DFT results

When defect chalcopyrite zinc indium telluride is calculated with HSE06, the theoretical band gap is 1.7 eV. As measured, ZnIn2Te4 (I-4) has a band gap of 1.4 eV (indirect, photoconductivity). When Ga$_{4}$Au$_{3}$IrLa$_{2}$ (P4mm, No. 99) is calculated with r2SCAN, the theoretical band gap is 0.0 eV. When MgBe2N2 (P-3m1) is calculated with HSE06, the theoretical band gap is 5.4 eV. We ran HSE06 on AgTl$_{2}$SbSe$_{4}$ (I$\bar{4}$2m, No. 121) and found that its theoretical band gap is 1.0 eV. When RuSi4P4 (Cc) is calculated with HSE06, the theoretical band gap is 1.9 eV. Experimentally, RuSi4P4 (P1) has an optical gap of 1.9 eV (at an unstated temperature, by diffuse reflectance). We ran HSE06 on BiLu$_{4}$O$_{4}$Br (Cmmm, No. 65) and found that its theoretical band gap is 1.8 eV. When KSnP (R3m) is calculated with HSE06, the theoretical band gap is 1.4 eV. We ran PBE on PrLiOSe (P4/nmm, No. 129) (remark: 4f levels left out) and found that its theoretical band gap is 2.7 eV. When SrPbCu2O4 (Imm2) is calculated with HSE06, the theoretical band gap is 0.9 eV. We ran r2SCAN on FeBi$_{2}$LiS$_{5}$ (C2/m, No. 12) and found that its theoretical band gap is 0.4 eV. We ran PBE on KB$_{5}$C (P4/nmm, No. 129) and found that its theoretical band gap is 1.1 eV. When Ni$_{2}$O$_{3}$H (Cmc2$_{1}$, No. 36) is calculated with r²SCAN+U, the theoretical band gap is 0.9 eV. We ran HSE06 on HgTlF$_{3}$ (Cmcm, No. 63) and found that its theoretical band gap is 2.8 eV. We ran HSE06 on AuRbI$_{2}$ (I4/mcm, No. 140) and found that its theoretical band gap is 4.1 eV. We ran HSEsol on MgCu$_{2}$S$_{2}$ (P4$_{2}$/nmc, No. 137) and found that its theoretical band gap is 1.6 eV. We ran PBE on Dy$_{2}$CBr$_{2}$ (P$\bar{3}$m1, No. 164) (remark: 4f levels left out) and found that its theoretical band gap is 0.8 eV. When Au$_{3}$SBr (R3m, No. 160) is calculated with HSE06, the theoretical band gap is 2.8 eV. We ran HSE06 on TlBiOF2 (P4/nmm) and found that its theoretical band gap is 3.1 eV. When PtI$_{3}$Cl (P$\bar{1}$, No. 2) is calculated with HSE06, the theoretical band gap is 1.2 eV. We ran HSEsol on K4Sb2Br3Cl9 (P-1) and found that its theoretical band gap is 0.7 eV. We ran HSE06 on CaPbF6 (Fm-3m) and found that its theoretical band gap is 6.0 eV. We ran HSEsol on InNaK$_{2}$P$_{2}$ (Ibam, No. 72) and found that its theoretical band gap is 1.8 eV. When TaLi$_{5}$O$_{5}$ (I$\bar{4}$, No. 82) is calculated with DD-r²SCANH with spin-orbit coupling, the theoretical band gap is 6.9 eV. We ran HSE06 on BiAlO3 (Pbcm) and found that its theoretical band gap is 4.0 eV. When Co$_{2}$GdP$_{2}$ (I4/mmm, No. 139) is calculated with r2SCAN, the theoretical band gap is 0.0 eV. When SnZn$_{2}$Sr$_{2}$N$_{4}$ (R$\bar{3}$m, No. 166) is calculated with r²SCAN+rVV10, the theoretical band gap is 0.9 eV. We ran PBE on Co$_{7}$Tb$_{4}$Ge$_{6}$ (Im$\bar{3}$m, No. 229) (remark: 4f levels left out) and found that its theoretical band gap is 0.0 eV. When TaAgFr$_{2}$S$_{4}$ (Fddd, No. 70) is calculated with HSE06, the theoretical band gap is 3.5 eV. When Ru$_{6}$CeB$_{5}$ (P$\bar{6}$, No. 174) is calculated with r2SCAN, the theoretical band gap is 0.0 eV. When CrInSe$_{2}$ (P6$_{3}$/mmc, No. 194) is calculated with HSE06, the theoretical band gap is 0.0 eV. When CuLi$_{5}$S$_{3}$ (P4/nmm, No. 129) is calculated with HSE06, the theoretical band gap is 3.0 eV. When MgLiRbI$_{4}$ (I222, No. 23) is calculated with r2SCAN, the theoretical band gap is 4.6 eV.